{"formula": "ordered W₀.₇₅Mo₀.₂₅Se₂", "sg": "Pmm2, #25", "xc": "GLLB-SC", "calculated band gap [eV]": 1.43}
{"formula": "Ge2 Mn1 Sc1 Si1", "sg": "Cmmm, #65", "xc": "PBE", "largest spin moment on one atom [μB]": 0.000}
{"formula": "fluorite CeO₂", "case": "+1% biaxial strain parallel to (111)", "xc": "r2SCAN0", "calculated smallest direct gap [eV]": 4.725, "experiment": "unstrained CeO2 (cubic fluorite, Fm-3m): smallest direct gap 3.27 eV (powder, UV-vis absorption)"}
{"formula": "GaAlO3", "sg": "R3c", "case": "-1% biaxial strain in the (0001) plane", "xc": "PBE", "mean electron effective mass [electron masses]": 0.33}
{"formula": "barium manganese antimonide BaMnSb₂", "sg": "I4/mmm, #139", "case": "sheared by +1.8% between the [110] and [001] axes", "xc": "PBE", "remark": "not the ground state", "density of states within about 0.2 eV of the Fermi level [states/eV per atom]": 0.816, "spin polarisation near the Fermi level [%]": -16.87, "largest spin moment on one atom [μB]": 3.757, "energy relative to the unstrained cell [meV/atom]": 0.728, "shear stress [GPa]": 0.418, "experiment": "BaMnSb2 (I4/mmm): ordered moment 3.95 μB (for Mn, at 4 K, by neutron diffraction, on a single crystal)"}
{"formula": "ordered W₀.₅Mo₀.₅Te₂", "case": "two-dimensional (2D) nanosheet, +0.75% in-plane biaxial strain", "xc": "PBEsol", "mean distance to the nearest neighbour [Å]": 2.724, "height between the outermost atoms [Å]": 4.114, "shortest distance from Mo to its first shell of neighbours [Å]": 2.683, "longest distance from Mo to its first shell of neighbours [Å]": 2.852}
{"formula": "ordered W₀.₇₅Mo₀.₂₅O₃", "sg": "P4/mmm, #123", "case": "uniaxially strained by -2% along [100]", "xc": "PET-MAD-S 1.6 (machine-learned potential)", "energy relative to the unstrained cell [meV/atom]": 10.26, "uniaxial stress, positive in tension [GPa]": -12.66}
{"formula": "β-cristobalite-type GeO₂", "sg": "I4̄2d, #122", "xc": "r2SCAN+D3(BJ)-ATM", "remark": "without LO-TO splitting", "highest zone-center phonon frequency [cm⁻¹]": 934, "experiment": "GeO2 (rutile, P42/mnm): highest zone-centre phonon 870 cm⁻¹ (B2g Raman)"}
{"formula": "rock-salt PbTe", "case": "-1% biaxial strain parallel to (001)", "xc": "PBEsol", "volume [Å³ per atom]": 32.8, "experiment": "unstrained PbTe (Fm-3m): volume 29.18 Å³/atom (diffraction)"}
{"formula": "lead titanium oxide PbTiO₃", "sg": "R3m, #160", "xc": "PBE", "volume [Å³ per atom]": 12.9, "experiment": "PbTiO3 (P4mm): volume 12.66 Å³/atom (90 K, diffraction)"}
{"formula": "Br1 F2 N1 Y2", "sg": "P6̄m2, #187", "case": "under an applied pressure of 1.5 GPa", "xc": "LDA", "volume [Å³ per atom]": 16.6}
{"formula": "Ta2W2Se7Te", "sg": "P1", "xc": "PBE+D3(BJ)", "remark": "doubtful: it relaxed to a cell whose proportions differ from the given one's by over 8%", "volume [Å³ per atom]": 21.1}